Computed values

Q: What does AM05 give for CuZr [Pm-3m] (+3% uniaxial deformation along [111])?
A: The calculated band gap is 0.0 eV.

Task: estimate the r2SCAN+rVV10 result for Br6PtTa [C2/m].
Answer: density of states within about 0.2 eV of the Fermi level 0.407 states/eV per atom

Q: What does rev-vdW-DF2 give for AgS2Sb [Pnma]?
A: The volume is 23 Å³ per atom.
As measured, AgS2Sb (C2/c) has a volume of 23.17 Å³/atom (diffraction).

Task: estimate the MS-B86bl result for ZrFe2Sn [Fm-3m].
Answer: hole mass (harmonic mean over directions) 0.403 m_e

Q: What does PET-MAD-S 1.6 (machine-learned potential) give for Be2S7Zn5 [R3m] ((0001) biaxial strain, ε = +2%)?
A: The energy relative to the unstrained cell is 7.245 meV/atom and the mean in-plane stress, positive in tension is 3.106 GPa.

Task: estimate the DFT-HSE06 result for As5BGa2In2 [Cm] (ε = +2% along [100], all other strain components zero).
Answer: calculated smallest direct gap 0.718 eV, energy relative to the unstrained cell 4.179 meV/atom and uniaxial stress, positive in tension 2.896 GPa

Q: What does DFT-PBEsol give for SrCu2O2 [I41/amd]?
A: The calculated smallest direct gap is 1.702 eV.
In the lab, it shows a band gap of 3.3 eV (tetragonal, direct).

Task: estimate the DFT-HSE06 result for Rb2Sc2Bi2S [I4/mmm] (on the lattice of Cs2Sc2Bi2S).
Answer: density of states within about 0.2 eV of the Fermi level 0.134 states/eV per atom

Task: estimate the OFR2 result for Pt6SnTa [P4/mmm] ((001) biaxial strain, ε = -3%).
Answer: volume 15 Å³ per atom

Q: What does DFT-HSE06 give for FeGe4NiY2 [Amm2]?
A: The bulk modulus is 113 GPa.

Task: estimate the r2SCAN+rVV10 result for β-BrNZr.
Answer: calculated band gap 1.7 eV

Q: What does RS-DDH give for C2N2O6S2 [C2/c] (at 6 GPa)?
A: The calculated band gap is 6.6 eV.

Q: What does DFT (LDA) give for CoNi3Si4 [Pmc21] (-4.5% biaxial strain in the (001) plane, other dimensions held)?
A: The calculated band gap is 0.0 eV.

Task: estimate the BEEF-vdW result for Fe4PtNi5 [C2/m].
Answer: density of states within about 0.2 eV of the Fermi level 0.744 states/eV per atom, spin polarisation near the Fermi level -58.66 % and largest spin moment on one atom 2.780 μB

Q: What does TM give for TaMnNi6 [P4/mmm] (remark: doubtful: it includes the strain energy of another functional's geometry)?
A: The formation energy is -0.2 eV per atom.

Q: What does DFT-HSE06 give for AsNb2Ni [P21/m]?
A: The density of states within about 0.2 eV of the Fermi level is 0.428 states/eV per atom, the shear modulus (Hill average) is 101.3 GPa, the Young's modulus (Hill average) is 262.9 GPa, the Poisson's ratio (Hill average) is 0.297, the longitudinal speed of sound in a polycrystal is 6.331 km/s and the transverse speed of sound in a polycrystal is 3.402 km/s.

Task: estimate the OFR2 result for AuNb8 [I4/mmm] ((001) biaxial strain, ε = -2%).
Answer: density of states within about 0.2 eV of the Fermi level 0.898 states/eV per atom

Task: estimate the PBEsol+DMFT result for Co4GeMg3 [P4/mmm] (10 GPa).
Answer: largest lasting moment of a d shell in the paramagnet 0.422 μB, largest instantaneous moment of a d shell 1.310 μB and mass enhancement of the quasiparticles 1.824

Task: estimate the DFT-PBEsol result for NaUO4 [R-3m] (+3.6% biaxial strain in the (0001) plane).
Answer: lowest optical phonon at the zone centre (negative if imaginary) 110.2 cm⁻¹

Task: estimate the DFT-r2SCAN result for alpha-O3SiSr [C2/c] (+2.4% uniaxial deformation along [010]).
Answer: mean electron effective mass 0.47 electron masses

Task: estimate the DFT-PBEsol result for LuScTe2 [P-3m1] (on the lattice of LuScSe2).
Answer: density of states within about 0.4 eV of the Fermi level 0.365 states/eV per atom

Task: estimate the DFT-PBEsol result for Au3Co2Cu5Fe2 [Cm].
Answer: density of states within about 0.4 eV of the Fermi level 0.643 states/eV per atom, spin polarisation near the Fermi level -51.09 % and largest spin moment on one atom 2.777 μB

Q: What does r2SCAN+D3(BJ) give for C18H12N4 [P-1] ((001) plane strained biaxially by +3%, remaining dimensions unchanged) (remark: doubtful)?
A: The hole mass (harmonic mean over directions) is 1.005 m_e.

Task: estimate the DFT-r2SCAN result for Ru6Ti5W [Cmmm] (in the WRu6Al5 lattice).
Answer: elastic Debye temperature 510.9 K

Q: What does DFT-HSE06 give for C12H36Cl12O6S6Tc3 [P-1] (3 GPa) (remark: doubtful)?
A: The mean electron effective mass is 4.54 electron masses.

Task: estimate the DFT-PBEsol result for Ga2Al3As4Sb [Imm2].
Answer: formation energy -0.3 eV per atom

Task: estimate the DFT (LDA) result for O3W [P4/nmm] ([100]–[001] shear strain: +6.75%) (remark: doubtful).
Answer: hole mass (harmonic mean over directions) 1.508 m_e

Task: estimate the SCAN result for Ni2Cu4Al9 [P-3m1].
Answer: calculated band gap 0.0 eV

Task: estimate the rVV10 result for IrSnTe4 [P2/m].
Answer: elastic Debye temperature 191.3 K

Q: What does PET-OMAD-S (machine-learned potential) give for HgIr3V2 [P4/mmm]?
A: The volume is 15 Å³ per atom.

Q: What does DFT-r2SCAN give for Cd7SSe5Te [R3m]?
A: The density of states within about 0.4 eV of the Fermi level is 0.120 states/eV per atom.

Task: estimate the DFT-PBEsol result for BeMgS6Zn4 [Cm] (+2% uniaxial deformation along [100]).
Answer: calculated band gap 2.6 eV